cubic perovskite KZnF3 (Pm-3m) was studied in SCAN, where its effective mass of electrons equals 0.46 m_0. A neutral Ag vacancy in CuAgIn2S4 (P-4m2) (32-atom cell, from the pure elements) was studied in DFT (LDA) (remark: doubtful: it includes the strain energy of another functional's geometry), where its energy of formation equals 0.80 eV. Within PET-OMat-S (machine-learned potential), a (10-10) slab of Au1 Cu1 Sn2 (P-3m1) (7.3-Å-thick slab) is found to have a surface energy of 0.60 J/m2. Within RPBE, the (010) surface of SnGeN2 (Ima2) (11.7 Å film) is found to have a conduction band minimum below the vacuum level of 3.58 eV. Zr substituting for Ti in TiAu2 (I4/mmm) (under -0.8% of biaxial strain in the (001) plane, 11.1% Zr) was studied in DFT (PBEsol), where its a equals 3.386 angstrom, its lattice parameter c equals 8.584 angstrom, its ⟨d⟩ from the doped site to its 10 NNs equals 2.821 angstrom and its ΔV_atom/V_atom equals 0.824 %. Within DFT (PBEsol), Cu1 O4 Rh2 (Fd-3m) is found to have a V/N of 10.9 Å³/atom. Experiment gives Cu1 O4 Rh2 (I41/amd) a volume of 10.76 Å³/atom (295 K, diffraction). Within DFT (r2SCAN), Co1 Ni1 Si2 (Pmc2_1) is found to have an average DOS within approximately ±0.2 eV of the Fermi level of 0.304 states/eV per atom. Within DFT (LDA), an ultrathin sheet of Bi1 Sb1 Se3 (R3m) (1 layer thick) is found to have a cleavage energy of 0.29 J/m2. A (001) slab of rocksalt BaO (8.4-Å-thick slab) was studied in DFT (r2SCAN), where its ionization potential equals 3.21 eV. Experimentally, BaO (Fm-3m) has an ionisation energy of 5 eV (photoemission threshold). Within MACE-MPA-0+D3(BJ) (machine-learned potential), Bi2 In1 Sb1 Te6 (Pm) is found to have a ΔE_f of -0.22 eV/atom. An In dopant on a Sn site in Au7 Cs4 Sn2 (R-3m) (substituted fraction x = 1/4) was studied in DFT (PBEsol), where its average DOS within approximately ±0.4 eV of the Fermi level equals 0.246 states/eV per atom. Al2 As5 In4 P1 (P1) was studied in DFT (PBEsol) (remark: doubtful: it includes the strain energy of another functional's geometry), where its mixing energy relative to In6As5P and Al6As5P in the Cm structure equals 2.968 meV atom⁻¹. Within HSE06@PBE, a (11-20) slab of Cl2 Cs1 I1 (R-3m) (15.0-Å-thick slab) is found to have a conduction band minimum below the vacuum level of 3.24 eV. Within HSEsol, the (010) surface of Pb2ZrTiO6 (Amm2) (12.0 Å film) is found to have a conduction band minimum below the vacuum level of 2.81 eV. The neutral Si vacancy in FeB-type LaSi (32 atoms/cell) was studied in BLYP, where its average DOS within approximately ±0.4 eV of the Fermi level equals 0.879 states/eV per atom. Within DFT (r2SCAN), a neutral H interstitial in cubic Laves phase YIr2 (24-atom simulation cell, Y-rich chemical potentials) is found to have an energy of formation of 0.37 eV.